Calculated properties

* type-I clathrate elemental silicon: HSE06 calculated minimum direct band gap 1.89 eV, calculated band gap with SOC 1.89 eV [lab value: Si (adamantine, Fd-3m): band gap = 1.12 eV (300 K); Si (phase not stated): smallest direct gap = 3.4 eV (4 K)]
* Au$_{2}$AgIn [I$\bar{4}$m2, no. 119]: r2SCAN electric field gradient V$_{zz}$ at Ag 2.35 ×10²¹ V/m², Ag-site field-gradient asymmetry parameter 0.00, electric field gradient V$_{zz}$ at In 1.20 ×10²¹ V/m², In-site field-gradient asymmetry parameter 0.00, magnitude of C$_{Q}$(In) 22.3 MHz, highest-frequency In NQR line 3.72 MHz
* Sc$_{4}$RhIn [F$\bar{4}$3m, no. 216]: r2SCAN E$_{form}$ -0.59 eV/atom
* Ba4In3Si [Pmm2]: r2SCAN shortest In–Si bond length 2.89 angstrom, first-neighbor distance r(In–In) 2.98 angstrom, shortest Ba–Si bond length 3.57 angstrom, shortest Ba–In bond length 3.58 angstrom
* iron monogermanide [I4/mmm, no. 139]: r2SCAN magnetization 0.96 T, spin polarization ratio at the Fermi level -34 % [lab value: FeGe (cubic B20, P213): saturation moment per atom = 0.5 μB]
* CsPaSe$_{2}$Cl [P2$_{1}$/m, no. 11]: r2SCAN+rVV10 selenium 4p band centre (filled states only, valence band top at zero) -2.86 eV, chlorine 3p occupation number per atom 5.4, chlorine 3p band centre (filled states only, valence band top at zero) -4.41 eV
* Ba$_{2}$CaAu$_{4}$Ge$_{3}$ [P$\bar{4}$m2, no. 115]: r2SCAN interband imaginary permittivity ε″ at 3 eV 11, interband imaginary permittivity ε″ at 5 eV 6.1
* CrIrBe4 [F-43m]: r2SCAN 450 nm reflectance 43 %, 550 nm reflectance 49 %, 633 nm reflectance 45 %, 650 nm reflectance 45 %
* Rb$_{3}$UPu$_{3}$S$_{8}$ [R$\bar{3}$m, no. 166]: r2SCAN+rVV10 magnetic moment at the U site 1.94 μ_B, magnetic moment at the Pu site 4.74 μ_B
* HfTiRh$_{2}$ [P4/mmm, no. 123]: r2SCAN magnitude of C$_{Q}$(Ti) 6.52 MHz, highest-frequency Ti NQR line 1.40 MHz, electric field gradient V$_{zz}$ at Rh -4.29 ×10²¹ V/m², Rh-site field-gradient asymmetry parameter 0.00
* Ni$_{2}$CoTi$_{3}$(PO$_{4}$)$_{6}$ [P1, no. 1]: r2SCAN+U single-crystal elastic constant C11 207 GPa, single-crystal elastic constant C12 99.2 GPa, single-crystal elastic constant C13 99.3 GPa, single-crystal elastic constant C22 226 GPa, single-crystal elastic constant C23 107 GPa, single-crystal elastic constant C33 231 GPa
* Ag₃RuF₆ (silver ruthenium fluoride) [P2₁/c]: r2SCAN V/N 14.1 Å^3/atom